DFT results

Ra3Fe4O8Cl2 [C2/m, No. 12]
functional: r2SCAN
density: 5.76 g/cm³
energy above competing phases: 94 meV/atom
cohesive energy: 5.02 eV/atom

KPbF3 [R3c]
functional: PBE0
net moment: 0.00 μB/atom

AgAuTcI6 [R3, No. 146]
functional: r2SCAN+rVV10
volume: 33.0 Å³/atom

Cs2H17 [Pmm2, No. 25]
functional: r2SCAN
volume: 20.3 Å³/atom

Eu2GdTaO6 [P21/c, No. 14]
functional: PBE
density: 8.52 g/cm³
energy above competing phases: -2 meV/atom
cohesive energy: 6.56 eV/atom

Mo2IrB6 [Cmcm]
functional: r2SCAN
net moment: 0.00 μB/atom

CsHg2F6 [P4/mmm]
functional: HSE06
calculated band gap: 0.00 eV

Na2NiAlO4 [P-1]
functional: r2SCAN+U
largest atomic moment: 1.01 μB
magnetisation: 0.00 T
lead of parallel spins over the best other order: -3 meV per magnetic atom

Mg5GeSb2 [R-3m, No. 166]
functional: r2SCAN
net moment: 0.00 μB/atom

LiLaNb2O7 [I-4m2, No. 119]
functional: r2SCAN
volume: 13.5 Å³/atom

EuB8O7N4 [P1, No. 1]
functional: r2SCAN
density: 3.21 g/cm³
energy above competing phases: 57 meV/atom
cohesive energy: 6.71 eV/atom
states at Fermi level: 0.08 per eV per atom

KIr4B4 [P42/n, No. 86]
functional: r2SCAN
volume: 12.9 Å³/atom

B2H6 [P21/c], compare: mixture
functional: BEEF-vdW against the same mixture
energy in BEEF-vdW above the mixture of its competing phases: -5 meV per atom

Sr[B(OH)4]2 [P4/nnc, No. 126]
functional: r2SCAN+rVV10
volume: 9.2 Å³/atom

Ca3LaSbTe3 [P42/mcm, No. 132]
functional: r2SCAN
calculated band gap: 0.66 eV

NaSnC6 [P-1, No. 2]
functional: r2SCAN+rVV10
net moment: 0.00 μB/atom

LiTcO3 [R3c], bands: r2scan
functional: constrained RPA (on r2SCAN's bands without spin)
repulsion U in the frontier d bands by constrained RPA: 2.4 eV
Hund's coupling J in the frontier d bands by constrained RPA: 0.27 eV
ratio U/W of the frontier d bands by constrained RPA: 0.78
ratio of the cost of moving an electron between two ions to its orbitals' spread by hopping: 0.67

BaScCo4P4 [P4/mmm, No. 123]
functional: r2SCAN
remark: the magnetic order is undecided
largest atomic moment: 0.65 μB
magnetisation: 0.20 T
size of the spin polarisation at Fermi level: 0.0 %
lead of parallel spins over the best other order: 1 meV per magnetic atom

alpha-NaFeO2-type SrHfN2
functional: HSE06
energy of formation: -1.43 eV/atom

Sn6SiO8 [F-43m]
functional: HSE06
calculated band gap: 2.20 eV

Li7W4N8 [R-3m, No. 166]
functional: r2SCAN
energy of formation: -0.80 eV/atom

Al3CrO6 [P-1, No. 2]
functional: r2SCAN+U
largest atomic moment: 2.39 μB
magnetisation: 0.00 T
lead of parallel spins over the best other order: -56 meV per magnetic atom

ordered PtCd3.5Zn0.5 [R-3m, No. 166]
functional: r2SCAN
energy of formation: -0.26 eV/atom

CaVP2Se6 [P-1, No. 2]
functional: r2SCAN+rVV10
largest atomic moment: 2.34 μB
magnetisation: 0.00 T
lead of parallel spins over the best other order: -109 meV per magnetic atom

ThI2F2 [R-3m, No. 166]
functional: r2SCAN+rVV10
density: 5.91 g/cm³
energy above competing phases: 70 meV/atom
cohesive energy: 5.06 eV/atom

K2BeSnTe4 [I-42m, No. 121], spin-paired calculation
functional: r2SCAN
density: 4.54 g/cm³

KVMnH7 [C2/m, No. 12]
functional: PBE
energy of formation: -0.05 eV/atom

LiMgCo4 [F-43m]
functional: r2SCAN
net moment: 1.10 μB/atom

ThZrI8 [I-4, No. 82]
functional: r2SCAN+rVV10
net moment: 0.00 μB/atom

SrNi3O6 [P2/m, No. 10]
functional: r2SCAN
energy of formation: -1.48 eV/atom

NaCrS2 [P63mc, No. 186]
functional: PBE
volume: 18.0 Å³/atom
measured: NaCrS2 (R-3m): volume 17.77 Å³/atom (300 K, diffraction)

Na2BiSb [P21/c]
functional: r2SCAN+rVV10
volume: 30.0 Å³/atom